Computed values

Formula & Space group & Case & Method & Remark & Result & experimental value \\
\hline
Si$_2$CGe & Pmn2$_1$ & - & DFT (r2SCAN) & - & mean density of states in a window of roughly ±0.2 eV centred on E$_F$ 0.092 states/eV per atom & - \\
MoSi2-type Au$_2$Al & - & - & rVV10 & - & mean density of states in a window of roughly ±0.2 eV centred on E$_F$ 0.236 states/eV per atom; mean magnitude of the group velocity on the Fermi surface 11.69 10⁵ m/s & - \\
Li$_2$AgF$_4$ & Cmmm & - & DFT (r2SCAN) & doubtful: the average over energy may be far from the value at the Fermi level itself, and can even change the other way & mean density of states in a window of roughly ±0.2 eV centred on E$_F$ 0.669 states/eV per atom & - \\
Ni₄SiTb & Cmmm & -0.5% biaxial strain in the (001) plane & DFT-PBE & - & mean density of states in a window of roughly ±0.2 eV centred on E$_F$ 1.399 states/eV per atom; spin polarization around the Fermi energy -56.74 %; maximum atom-resolved spin moment 5.801 μ_B; strain energy 0.521 meV/atom; average in-plane stress (σ$_{xx}$ + σ$_{yy}$)/2 (tensile > 0) -1.266 GPa & - \\
ordered Ta$_{0.5}$Nb$_{0.5}$Co$_3$ & P4/mmm & external pressure of 8 GPa & DFT-PBE & - & mean density of states in a window of roughly ±0.2 eV centred on E$_F$ 0.940 states/eV per atom & - \\
PtPdSi & F-43m & - & DFT-PBE & - & mean density of states in a window of roughly ±0.2 eV centred on E$_F$ 0.475 states/eV per atom; mean magnitude of the group velocity on the Fermi surface 6.219 10⁵ m/s & - \\
ZrWN$_2$ & P-6m2 & external pressure of 7.5 GPa & LAK & - & mean density of states in a window of roughly ±0.2 eV centred on E$_F$ 0.099 states/eV per atom & - \\
Si$_3$GeSn$_2$ & Imm2 & - & r2SCAN+rVV10 & - & mean density of states in a window of roughly ±0.2 eV centred on E$_F$ 0.037 states/eV per atom & - \\
B₄GeZn & Pmmm & at 3 GPa & DFT-PBE & - & mean density of states in a window of roughly ±0.2 eV centred on E$_F$ 0.201 states/eV per atom & - \\
Ge$_2$SiC & P-4m2 & (100) biaxial strain, ε$_∥$ = +2%, ε$_⊥$ = 0 & GFN1-xTB (tight binding) & - & mean density of states in a window of roughly ±0.2 eV centred on E$_F$ 0.101 states/eV per atom; strain energy 9.793 meV/atom; average in-plane stress (σ$_{xx}$ + σ$_{yy}$)/2 (tensile > 0) 4.209 GPa & - \\
CdSnSSe & Amm2 & external pressure of 6 GPa & r2SCAN+D3(BJ) & - & mean density of states in a window of roughly ±0.2 eV centred on E$_F$ 0.185 states/eV per atom; mean magnitude of the group velocity on the Fermi surface 4.990 10⁵ m/s & - \\
BAlSb$_2$ & P3m1 & - & PBEsol+D3(BJ) & - & mean density of states in a window of roughly ±0.2 eV centred on E$_F$ 0.108 states/eV per atom & - \\
Pt2Hg3Sn & R3m & on the lattice of Pt2In3Sn & optB88-vdW & - & mean density of states in a window of roughly ±0.2 eV centred on E$_F$ 0.463 states/eV per atom & - \\
SnHfTe₂Se₂ & - & two-dimensional (2D) nanosheet & DFT-PBEsol & - & mean density of states in a window of roughly ±0.2 eV centred on E$_F$ 0.241 states/eV per atom & - \\
PbHfH6 & C2/m & - & DFT-PBEsol & - & mean density of states in a window of roughly ±0.2 eV centred on E$_F$ 0.098 states/eV per atom & - \\
NbIr & Pmma & - & rev-vdW-DF2 & - & mean density of states in a window of roughly ±0.2 eV centred on E$_F$ 0.968 states/eV per atom; mean magnitude of the group velocity on the Fermi surface 4.245 10⁵ m/s & - \\
titanium monosilicide & Fm-3m & - & DFT-PBE & - & mean density of states in a window of roughly ±0.2 eV centred on E$_F$ 0.302 states/eV per atom; mean magnitude of the group velocity on the Fermi surface 3.409 10⁵ m/s; modulus of rigidity (Hill average) 22.39 GPa; Young's modulus (Voigt–Reuss–Hill average) 63.09 GPa; elastic tensor component C$_{11}$ 256.9 GPa; elastic tensor component C$_{12}$ 43.96 GPa & TiSi (Pnma): Young's modulus 255 GPa (polycrystal, nanoindentation at 50 mN) \\
NbReS$_2$Se$_2$ & R3m & - & DFT-PBE & doubtful: the average over energy may be far from the value at the Fermi level itself, and can even change the other way & mean density of states in a window of roughly ±0.2 eV centred on E$_F$ 0.677 states/eV per atom & - \\
KBi2 & Fd-3m & - & PBE+D3(BJ) & doubtful & mean density of states in a window of roughly ±0.2 eV centred on E$_F$ 0.615 states/eV per atom & - \\
AgPd$_2$AuSb$_2$ & P3m1 & - & DFT (LDA) & - & mean density of states in a window of roughly ±0.2 eV centred on E$_F$ 0.406 states/eV per atom & - \\
CoNiRuSi$_6$ & Imm2 & - & DFT-PBEsol & - & mean density of states in a window of roughly ±0.2 eV centred on E$_F$ 0.345 states/eV per atom & - \\
AuCu3-type YIn$_3$ & Pm-3m & - & DFT (LDA) & doubtful & mean density of states in a window of roughly ±0.2 eV centred on E$_F$ 0.468 states/eV per atom; mean magnitude of the group velocity on the Fermi surface 6.374 10⁵ m/s & - \\
FeNi$_2$ & Cmmm & - & DFT-PBE & - & mean density of states in a window of roughly ±0.2 eV centred on E$_F$ 0.833 states/eV per atom; spin polarization around the Fermi energy -62.25 %; maximum atom-resolved spin moment 2.756 μ_B & - \\
HfNbO₆Sr₂ & P4/mmm & +2.25% uniaxial strain along [110], other dimensions held & DFT-PBE & - & mean density of states in a window of roughly ±0.2 eV centred on E$_F$ 0.280 states/eV per atom; strain energy 6.847 meV/atom; uniaxial tensile stress (negative in compression) 6.534 GPa & - \\
IrCu$_6$Al & R-3m & - & rSCAN & - & mean density of states in a window of roughly ±0.2 eV centred on E$_F$ 0.470 states/eV per atom & - \\
copper iron selenide & R-3m & initial structure: R-3m & DFT (r2SCAN) & - & mean density of states in a window of roughly ±0.2 eV centred on E$_F$ 0.538 states/eV per atom; mean magnitude of the group velocity on the Fermi surface 4.377 10⁵ m/s; spin polarization around the Fermi energy -17.12 %; maximum atom-resolved spin moment 3.061 μ_B & - \\
Zr$_2$TiPtSi$_4$ & Pm & -3% (001) biaxial strain & optB88-vdW & - & mean density of states in a window of roughly ±0.2 eV centred on E$_F$ 0.485 states/eV per atom & - \\
VNbCB & R3m & +3% [0001] uniaxial strain, lateral dimensions fixed & r2SCAN+rVV10 & - & mean density of states in a window of roughly ±0.2 eV centred on E$_F$ 0.479 states/eV per atom; mean magnitude of the group velocity on the Fermi surface 3.802 10⁵ m/s; strain energy 13.04 meV/atom; uniaxial tensile stress (negative in compression) 13.15 GPa & - \\
Ta$_2$NbWC$_4$ & P-6m2 & -1% (0001) biaxial strain & DFT-PBE & - & mean density of states in a window of roughly ±0.2 eV centred on E$_F$ 0.646 states/eV per atom & - \\
MoCuCo$_2$ & P4/mmm & - & DFT (r2SCAN) & - & mean density of states in a window of roughly ±0.2 eV centred on E$_F$ 0.989 states/eV per atom; mean magnitude of the group velocity on the Fermi surface 2.840 10⁵ m/s & - \\
Au$_3$Ni & Pm-3m & keeping the Pt$_3$Ni lattice & DFT-PBEsol & doubtful & mean density of states in a window of roughly ±0.2 eV centred on E$_F$ 0.468 states/eV per atom & - \\
PdPb$_2$ & I4/mcm & +1.5% [001] uniaxial strain & DFT (r2SCAN) & - & mean density of states in a window of roughly ±0.2 eV centred on E$_F$ 0.492 states/eV per atom & - \\